Simulation summary

Formula, Symmetry, Theory, Result, observed
Mn5FeZn2C2, P4/mmm, r²SCAN, density 6.53 g/cc; atomisation energy per atom 3.98 eV atom⁻¹; density of states at the Fermi level 0.329 per eV per atom, -
Co2MnAl, Fm-3m, GGA-PBE, max. atomic moment 2.60 μB; magnetization 1.01 T; magnitude of the spin polarisation of the Fermi-level density of states 82 %; energy change from FM to the most stable non-FM ordering 84 meV per magnetic atom, saturation magnetisation = 0.988 T (bulk)
YHSe, P4/nmm, HSE, calculated smallest valence-to-conduction band separation at the same k-point 0.78 eV, -
BaLaFe2O5, P4/mmm, r²SCAN, ΔEf -2.54 eV atom⁻¹, -
FeF3 (iron trifluoride), P6_322, r2SCAN+U, calculated energy gap 3.97 eV, -
EuFe2As2, I4/mmm, r²SCAN, atomic volume 19.1 Å3/atom, volume = 18.50 Å³/atom (diffraction)
Cs2RbMoO3F3, R3m, r²SCAN, ε_misfit on Si(111) (best match with symmetry retained) 2.1 %; MCIA on the silicon (111) substrate for mismatch up to 2% 128 Å²; ε_misfit for the best simple lattice match to Si(111) without symmetry breaking 2.1 %; epitaxial strain on Si(111) (best simple match) 2.1 %, -
Rh2NiSn, Fm-3m, r²SCAN, density 11.00 g/cc; atomisation energy per atom 4.97 eV atom⁻¹, -
NdMnSi, P4/nmm, r²SCAN, density 5.99 g/cc; decomposition energy ΔEd (compound minus competing phases) -61 meV per atom; density of states at the Fermi level 0.18 per eV per atom, -
Cs3MoO3F3, R3, HSE, calculated energy gap 5.59 eV, -
Ba2AlF7, P4_2/m, r²SCAN, density 4.27 g/cc; decomposition energy ΔEd (compound minus competing phases) 33 meV per atom; atomisation energy per atom 5.47 eV atom⁻¹, -
Mn2RuTlTe, P4/nmm, r²SCAN, ε_misfit on Fe(001) (best match with symmetry retained) 1.5 %; MCIA on the iron (001) substrate for mismatch up to 2% 16 Å²; epitaxial strain on Fe(001) (best simple match) 1.5 %, -